First-principles data

Task: estimate the DFT (LDA) result for NiSi2 (Fm-3m).
Answer: mean atomic volume 13 Å3/atom
Experimentally, NiSi2 (Fm-3m) has a volume of 13.17 Å³/atom (diffraction).

Task: estimate the DFT-PBEsol result for matlockite (PbFCl) (remark: without LO-TO splitting).
Answer: highest optical phonon frequency at Γ 286 cm-1

Task: estimate the LAK result for Ta2Ru3Ni3 (Pmmm).
Answer: mean atomic volume 14 Å3/atom

Task: estimate the DFT-PBE result for TiZr2HfO8 (#6) (under biaxial strain of +1.5% in the (001) plane).
Answer: effective mass of electrons 1.24 mₑ

Task: estimate the DFT-PBE result for tantalum diboride (TaB2) (#194).
Answer: calculated bandgap 0.0 eV
In the lab, TaB2 (P6/mmm) shows a band gap of 0 eV (metallic, no gap).

Q: What does DFT-PBE give for fluorite-type lanthanum dihydride (#225)?
A: The K_0 is 63 GPa.
Experimentally, LaH2 (Fm-3m) has a bulk modulus of 66.7 GPa (at room temperature, by high-pressure x-ray diffraction).

Q: What does DFT-PBE give for copper aluminium ditelluride (CuAlTe2) (#166)?
A: The near-Fermi-level density of states (DOS, window half-width ≈ 0.2 eV) is 0.472 states/eV per atom and the mean Fermi speed is 5.579 10⁵ m/s.

Task: estimate the DFT (LDA) result for hafnium zirconate (HfZrO4) (#59) (+1% strain along the [100] axis, no transverse cell relaxation).
Answer: effective mass of electrons 0.83 mₑ